formula, symmetry, case, theory, remark, average volume per atom [Å³ per atom], measured
osmium aluminum boride (OsAl2B2), "P4/mbm, tetragonal", -, PBEsol, -, 10, -
Au2HgSnS2Te2, Fmm2, -, PET-MAD-S 1.6 (machine-learned potential), -, 28, -
CS2, Pnma, at 0.5 GPa, MACE-MPA-0+D3(BJ) (machine-learned potential), doubtful: it relaxed to a cell whose proportions differ from the given one's by over 8%, 24, -
NbPO5, P4/nmm, -, r²SCAN, -, 12, "NbPO5 (P4/n): volume = 11.97 Å³/atom (298 K, diffraction)"
indium aluminum phosphide (InAl6P7), "R3m, rhombohedral", -, r²SCAN, -, 21, -
SrCo4P3, P4/mmm, -, MS-PBEl, -, 14, -
intermetallic LaAu2Sn, "R-3m, rhombohedral", -, PBEsol, -, 23, -
ZrSiC2, "P63mc, hexagonal", -, WC, -, 13, -
intermetallic Ti2V2Cu3, "P3m1, trigonal", -, PBEsol, -, 13, -
bismuth scandium oxide (BiScO3), "Pcca, orthorhombic", -, r²SCAN, -, 15, BiScO3 (C2): volume = 13.73 Å³/atom (diffraction)
cobalt palladium oxide (CoPdO3), "R3c, rhombohedral", -, PET-OMAD-S (machine-learned potential), -, 10, -
MgGe2O5, "Cmcm, orthorhombic", -, r²SCAN, -, 11, -
titanium palladium indium antimonide (Ti2Pd2InSb), "Ama2, orthorhombic", at a pressure of 2.5 GPa, HSE06, -, 19, -
RbSbH6, "Pmmm, orthorhombic", at a pressure of 2.5 GPa, rVV10, -, 14, -
Nb2N, P42/mnm, -, r²SCAN, -, 14, -
Sb2Te3, "I41md, tetragonal", -, PBEsol, -, 34, "Sb2Te3 (R-3m): volume = 31.97 Å³/atom (302 K, diffraction)"
Sn2SiGeO8, "I-4m2, tetragonal", -, r²SCAN, -, 11, -
C10H8N2S2, "P21/c, monoclinic", at a pressure of 4.5 GPa, PET-MAD-S 1.6+D3(BJ) (machine-learned potential), -, 9, "C10H8N2S2 (P21/c) at ambient pressure: volume = 10.94 Å³/atom (153 K, diffraction)"
Na2CuSnCl6, R3, -, PET-OMat-S (machine-learned potential), -, 25, -
mercury cadmium tin sulfide (Hg2CdSn2S5), "R3m, rhombohedral", -, r²SCAN, -, 22, -
UBi2O6, P-3m1, -, r²SCAN, -, 14, -
intermetallic NbV4Co, "F-43m, cubic", -, HSE06, doubtful, 14, -
lead calcium telluride (Pb4CaTe5), "R-3m, rhombohedral", -, SevenNet-l3i5 (machine-learned potential), -, 35, -
intermetallic CrIr2Rh, "P4/mmm, tetragonal", -, PBEsol, -, 13, -